r2SCAN0 run on ScGe2SbTe5 (space group P3m1) finished: calculated smallest direct gap = 1.247 eV
HSE06@PBE run on clinopyroxene magnesium metagermanate (space group C2/c, No. 15), at 6 GPa finished: calculated smallest direct gap = 4.481 eV [experiment: MgGeO3 (Pbca) at ambient pressure: optical gap 5.68 eV (polycrystal, 295 K, diffuse reflectance)]
LDA run on rhombohedral PbMgS2 (space group R-3m, No. 166) finished: calculated smallest direct gap = 1.356 eV
PBE run on rhombohedral ScGaO3 (space group R3c, No. 161), at 10 GPa finished: calculated smallest direct gap = 4.271 eV